Simulation summary

rhombohedral Rh2Ge3S3 in R-3, #148 by r²SCAN -> mean atomic volume 18 Å3/atom
trigonal Zr2CO2 in P-3m1, #164 by diffusion Monte Carlo on cohesion (with LDA's fixed nodes) -> DMC cohesive energy 7.62 eV per atom
KPd3O6 in C2221 by GGA-PBE -> ΔH_f -0.4 eV per atom
tetragonal SrLa2Cu2O6 in I4/mmm, #139 by r²SCAN -> largest atomic magnetic moment 0.49 μ_B, saturation magnetic polarisation J_s 0.00 T, energy of the lowest non-ferromagnetic order relative to the ferromagnetic state -72 meV per magnetic atom
hexagonal Cr2O3 (chromic oxide) in P6322, #182 by r²SCAN+U -> mean atomic volume 10 Å3/atom; vs experiment: Cr2O3 (R-3c): volume = 9.64 Å³/atom (298 K, diffraction)
orthorhombic Ba5IrPb2 in Fmmm, #69 by r²SCAN -> mean atomic volume 41 Å3/atom
monoclinic Cs3MnS4 in C2/c, #15 by r²SCAN+rVV10 -> ρ_calc 3.58 g cm⁻³, E_coh 3.36 eV per atom, N(E_F) 0.357 per eV per atom
monoclinic InSnCl5 in P21, #4 by HSEsol -> calculated band gap E_g 3.3 eV
rhombohedral LiPdF3 in R3c, #161 by BEEF-vdW -> ΔH_f -2.0 eV per atom
trigonal BaAlSiH in P3m1, #156 by r²SCANh -> calculated min. direct gap 1.79 eV, ρ_calc 3.80 g cm⁻³, signed distance to the hull of all other phases (positive above) -76 meV atom⁻¹
rhombohedral NaTaWO6 in R3, #146 by G0W0 from r²SCAN, before the exciton -> calculated QP gap E_g (G₀W₀, no e–h interaction) 6.18 eV
monoclinic Lu2Bi2Hf3S12 in C2/m, #12 by r²SCAN+rVV10 -> ρ_calc 6.04 g cm⁻³, signed distance to the hull of all other phases (positive above) 56 meV atom⁻¹, E_coh 5.28 eV per atom
hexagonal Ca3Cu3AsP2 in P63/mmc, #194 by r²SCAN+rVV10 -> ΔH_f -1.0 eV per atom
tetragonal CsCuF4 in P4/nmm, #129 by r²SCAN -> calculated band gap E_g 1.1 eV
CsAuSb in Cmce by r²SCAN -> ρ_calc 6.38 g cm⁻³, signed distance to the hull of all other phases (positive above) -34 meV atom⁻¹, E_coh 2.78 eV per atom
orthorhombic LaAsTe in Pnma, #62 by r²SCAN -> ΔH_f -1.5 eV per atom
monoclinic La2IrAu in P21/m, #11 by r²SCAN -> calculated band gap E_g 0.0 eV
Ca4Mn3O7 in R3, double counting: following, kelvin: 600 by PBEsol+DMFT at 600 K -> percentage of magnetic-ion-derived states at the poorer edge of the DMFT gap E_g, reported as 0 if E_g is zero or set by a wide band 0.0 %
cubic Eu4Bi3 in I-43d, #220 by r²SCAN+rVV10 -> ρ_calc 8.68 g cm⁻³, signed distance to the hull of all other phases (positive above) -42 meV atom⁻¹, E_coh 3.60 eV per atom, N(E_F) 1.23 per eV per atom
orthorhombic TlGeI3 in Pnma, #62 by HSE -> calculated band gap E_g 2.5 eV
orthorhombic Gd7Tl3C2 in Cmmm, #65 by r²SCAN -> modulus of rigidity (G) 44 GPa, E-modulus 108 GPa
Gd2In in P63/mmc by r²SCAN -> calculated band gap E_g 0.0 eV
KAg2AcTe4 in I4mm by r²SCAN+rVV10 -> net magnetic moment μ 0.0 Bohr magnetons per atom
berlinite-type boron orthophosphate by G0W0 from r²SCAN, before the exciton -> calculated QP gap E_g (G₀W₀, no e–h interaction) 11.04 eV
tetragonal RbNbO3 (rubidium niobate) in I4/m, #87 by r²SCAN -> ΔH_f -2.6 eV per atom
Zn2(NH2)N in C2 by r²SCAN -> mean atomic volume 11 Å3/atom
rhombohedral NiPdF6 in R-3, #148 by r²SCAN+U -> calculated band gap E_g 2.1 eV
KBiCl2F6 in C2/m, no spin by r²SCAN -> ΔH_f -1.9 eV per atom
LiCoSeS in I212121 by r²SCAN -> mean atomic volume 20 Å3/atom
orthorhombic CdInCrS4 in Imma, #74 by r²SCAN -> ρ_calc 4.54 g cm⁻³, signed distance to the hull of all other phases (positive above) 24 meV atom⁻¹, E_coh 3.57 eV per atom
monoclinic K3HS2O8 in C2/c, #15 by GW (G0W0 from r²SCAN) -> calculated band gap E_g 9.5 eV
cubic Sc2NiAs in Fm-3m, #225 by r²SCAN -> ρ_calc 5.47 g cm⁻³, signed distance to the hull of all other phases (positive above) 353 meV atom⁻¹, E_coh 4.57 eV per atom, N(E_F) 0.98 per eV per atom